Calculated properties

FeB-type HfSi, (100) slab, 13.6 Å film by DFT-PBE -> electron work function 2.74 eV
Cr2AsSb in No. 31, (100) slab, 5.5 Å film by DFT (LDA) -> electron work function 4.51 eV
CSi7 in No. 160, (11-20) slab, 5.5 Å film by DFT-PBEsol -> electron work function 5.01 eV
Fe, thin (0001)-oriented layer, about 10 Å thick, with Cu for the outermost Fe by DFT-r2SCAN (remark: doubtful) -> electron work function 5.05 eV
NaCl-type AlAs, (001) slab, 5.2 Å film by r2SCAN+D4 -> electron work function 5.13 eV
MnTe2, (001) film, about 8 Å thick, with Ti for the outermost Mn by DFT-r2SCAN -> electron work function 5.03 eV
Li in No. 225, (110) slab, 7.6 Å film by DFT-PBE -> electron work function 2.36 eV; vs experiment: Li (Im-3m): work function 2.93 eV (polycrystal, field emission)
MoNiSi in No. 216, (110) slab, 9.8 Å film by DFT-PBEsol -> electron work function 4.84 eV
Mg2Ag, thin (001)-oriented layer, about 10 Å thick, with Zn for the outermost Mg by optB88-vdW -> electron work function 4.12 eV
L21 Ru2FeSn, (110) slab, 4.3 Å film by DFT-PBEsol -> electron work function 4.66 eV
ZrCuSiAs in P4/nmm, (100) surface, 3.6 Å film by optB88-vdW -> electron work function 4.77 eV
VCrAs2 in No. 26, (010) slab, 6.2 Å film by DFT-r2SCAN -> electron work function 3.36 eV
Ca2GaSn in Amm2, (010) surface, 9.1 Å film by DFT-PBEsol -> electron work function 3.03 eV
TiSSe, Br-on-Se substitution in a sheet, 25% Br by DFT-PBE (remark: doubtful) -> electron work function 5.00 eV
NiCu2 in No. 71, (100) slab, 5.0 Å film by DFT-PBEsol -> electron work function 4.62 eV
TaNbN2 in No. 187, (11-20) slab, 5.9 Å film by DFT-PBE -> electron work function 3.94 eV
Heusler VMn2Al in Fm-3m, (110) surface, 4.1 Å film by DFT-PBEsol (remark: doubtful) -> electron work function 4.61 eV
NbSe2 in No. 194, ultrathin sheet, 1 layer by DFT (LDA) -> electron work function 5.77 eV; vs experiment: NbSe2 (P63/mmc): work function 5.9 eV
trigonal Ti2C in No. 166, (11-20) slab, 7.7 Å film by PW91 -> electron work function 3.14 eV
CoNiSi2 in No. 31, (100) slab, 4.8 Å film by DFT-PBE -> electron work function 4.80 eV
B2 NiMn in Pm-3m, (110) surface, 10.3 Å film by DFT-PBE -> electron work function 4.58 eV
Sr2SnBiP2 in No. 99, (110) slab, 6.3 Å film by DFT-PBE -> electron work function 3.76 eV
Cd2SSe in No. 166, (11-20) slab, 6.0 Å film by optB86b-vdW -> electron work function 5.23 eV
Y2AlSi2 in No. 71, (100) slab, 4.1 Å film by DFT (LDA) -> electron work function 3.80 eV
MoN in P63/mmc, (11-20) surface, 4.2 Å film by DFT-r2SCAN -> electron work function 4.02 eV; vs experiment: MoN (phase not stated): work function 5.33 eV (capacitor top electrode material)
AuBe in P213, (001) surface, 9.3 Å film by DFT-PBEsol -> electron work function 4.82 eV
Ta3CrSe8, As-on-Se substitution (site 3 of 4) in a sheet, 1 in 24 by DFT-PBEsol -> electron work function 4.95 eV
PtSeTe in P3m1, (11-20) surface, 9.8 Å film by DFT-PBEsol -> electron work function 4.76 eV
δ-WN, (11-20) slab, 10.0 Å film by PW91 -> electron work function 4.18 eV; vs experiment: WN (phase not stated): work function 5 eV
Hf2CSi in No. 44, (100) slab, 7.7 Å film by DFT-r2SCAN -> electron work function 3.81 eV
rocksalt NbC, (001) slab, 9.0 Å film by DFT-PBEsol -> electron work function 3.70 eV; vs experiment: NbC (Fm-3m): work function 4.02 eV (298 K)
CSi3 in No. 156, (11-20) slab, 10.1 Å film by DFT-PBEsol -> electron work function 4.67 eV